First-principles data

When ZnCdTe₂ [P-4m2] is calculated with G0W0 with spin-orbit coupling, the theoretical band gap is 1.80 eV. We ran r²SCAN on Cr3Tc2C4 [P63/mmc] and found that its V/N is 9.2 Å3/atom. When ZrSn3O8 [Immm] is calculated with HSE06, the theoretical band gap is 3.56 eV. When Ti9Ge5Si2 [I-42m] is calculated with PBEsol, the calculated density is 5.80 g/cm3, the energy relative to competing phases is 65 meV atom⁻¹ and the density of states at the Fermi level is 0.43 per eV per atom. When CrAl₃Be₁₈O₂₄ [P-31m] is calculated with r2SCAN+U, the theoretical band gap is 3.88 eV. When LuBeAsTe [P3m1] is calculated with r²SCAN, the ΔHf is -0.94 eV/atom. When FeAl2(PO4)3 [R-3c] is calculated with r2SCAN+U (remark: the magnetic order is undecided), the net spin moment is 0.28 Bohr magnetons per atom. When beryllium perrhenate (BeRe₂O₈) [C2/m] is calculated with vdW-DF3-opt2, the calculated density is 5.55 g/cm3. When potassium diselenide (K₂Se₂) [P-62m] is calculated with r2SCAN+rVV10, the theoretical Kane energy at the minimum direct band gap is 0.11 eV. Experiment gives Fe3Ge (P63/mmc) a volume of 12.21 Å³/atom (diffraction). When L12 Fe₃Ge is calculated with r²SCAN, the V/N is 12.3 Å3/atom. When MoO3 [P-62m] is calculated with r2SCAN+rVV10, the net spin moment is 0.00 Bohr magnetons per atom. When Be₂ZnS₃ [Imm2] (temperature: 300) is calculated with Boltzmann equation in PET-MAD, on a structure that the potential relaxed and DFT didn't, the fractional contribution of the wave-like channel to κph at T = 300 K from the BTE using a machine-learning potential (MLP) is 0.35 %, the four-phonon scattering rate normalized to the total rate for heat-carrying phonons at 300 K (BTE with MLP force constants) is 5.5 %, the phonon mean free path at 50% cumulative lattice thermal conductivity at 300 K (BTE, machine-learning potential) is 302.6 nm, the lattice thermal conductivity along the a axis at 300 K from the Boltzmann transport equation with a machine learning interatomic potential is 26.78 W/m·K, the lattice thermal conductivity along the b axis at 300 K from the Boltzmann transport equation with a machine-learning potential is 35.43 W/m·K and the c-axis κ_lat at 300 K from Boltzmann transport with a machine-learned force field is 28.67 W/m·K. When BaTi2Ge2Te3 [Cmcm] is calculated with r²SCAN, the V/N is 26.9 Å3/atom. We ran r²SCAN on Hg₃Mg [Pm-3m] and found that its root-mean-square band velocity at EF is 13.07 10⁵ m/s, its ħω_p,a is 8.08 eV, its b-axis plasma energy ħω_p is 8.08 eV and its unscreened plasma frequency along c is 8.08 eV. When La3Y9Sc7Al12SbO48 [R3] is calculated with r²SCAN, the V/N is 12.1 Å3/atom. In experiments on Cu2ZnGeS4 (I-4), the band gap is 2.07 eV (300 K, optical transmission). When kesterite copper zinc germanium sulfide [I-4] is calculated with HSE06, the theoretical band gap is 2.00 eV. We ran r²SCAN on Ag₅Ca [P6/mmm] and found that its calculated density is 7.72 g/cm3, its energy relative to competing phases is 9 meV atom⁻¹, its E_coh is 2.89 eV/atom and its density of states at the Fermi level is 0.35 per eV per atom. We ran r²SCAN on Na3Au2 [P42/mnm] and found that its net spin moment is 0.00 Bohr magnetons per atom. We ran Boltzmann transport at a constant relaxation time (r2SCAN's bands fitted to HSE06's, with spin-orbit coupling) on BiInNi₂Zr₂ [I-42d] (temperature: 900, bands: hse06, doping: 19) and found that its S (p = 10¹⁹ cm⁻³, T = 900 K, constant τ) is 8 uV/K, its hole conductivity effective mass at 900 K and a carrier concentration of 10¹⁹ cm⁻³ is 1.19 m0, its Fermi surface complexity factor at a hole concentration of 10¹⁹ cm⁻³ and 900 K is 2.7, its p-type power factor maximised over carrier concentration at 900 K for a 10 fs scattering time is 55.1 μW/(cm K²), its maximum p-type power factor along the best axis at 900 K (τ = 10 fs) is 67.6 μW/(cm K²) and its peak σS² along the most favourable axis relative to σS² along the least favourable axis at equal p-type doping (900 K) is 2.2. We ran Boltzmann equation in PET-MAD, on a structure that the potential relaxed and DFT didn't on Zn3P2 [P42/nmc] (temperature: 300) and found that its average lattice thermal conductivity at 300 K from the Boltzmann transport equation with a machine-learned potential is 0.78 W/m·K, its MLIP-BTE lattice thermal conductivity κL in the best-conducting direction at 300 K is 0.85 W/m·K, its LTC in the most thermally resistive direction at 300 K from the phonon Boltzmann equation with MLIP force constants is 0.64 W/m·K, its lattice thermal conductivity anisotropy ratio κ_max/κ_min at 300 K (BTE, machine-learned potential) is 1.33, its MLIP-BTE average κ_lat at 300 K with no isotope scattering is 0.78 W/m·K and its MLIP-BTE average phonon linewidth normalized by frequency at 300 K is 6.85 %. We ran r²SCAN on a Zn₄As₂Br₃(201) slab [Pa-3] and found that its γ_surf is 0.45 J m-2. We ran r²SCAN on Sr₄GeSiB₄O₁₄ [P1] and found that its ΔHf is -2.90 eV/atom. We ran r²SCAN on BiPbBa₂O₆ [C2/m] and found that its V/N is 16.2 Å3/atom. When CaHf(BO3)2 [R-3] is calculated with r²SCAN, the theoretical band gap is 5.71 eV. When the (102) surface of LiAgGa2Se4 [I-4] is calculated with r2SCAN+rVV10, the γ_surf is 0.56 J m-2. When Sn₇CuCo₁₂MnZr₇ [F-43m] is calculated with r²SCAN, the V/N is 16.2 Å3/atom. We ran PBEsol on Li₄B₃C₅ [Pmm2] and found that its V/N is 7.3 Å3/atom. When AlZnAsTe [R3m] is calculated with r2SCAN+rVV10, the modulus of elasticity in shear is 34 GPa and the Young modulus is 86 GPa. When Zn₂CdTe₃ [Cc] is calculated with r²SCAN, the modulus of elasticity in shear is 21 GPa and the Young modulus is 54 GPa. We ran r²SCAN on Os₃ReTi₄ [Im-3m] and found that its phonon-limited resistivity at 300 K along the most conductive direction (r2SCAN) is 6.67 uOhm cm, its maximum-to-minimum directional resistivity ratio from the r²SCAN functional is 1.00, its ρph(77 K) from Ziman's resistivity formula is 0.81 uOhm cm, its temperature coefficient of the phonon-limited resistivity at 300 K in r2SCAN is 0.382 % per K, its electron transport lifetime τtr at 300 K (Drude model, r2SCAN) is 28.0 fs and its Drude plasma frequency calculated with r2SCAN is 5.12 eV. When Sc₂GeSb [Cmcm] is calculated with r²SCAN, the compression modulus is 78 GPa. When Be₂PF [R-3m] is calculated with r2SCAN+rVV10, the ΔHf is -1.38 eV/atom.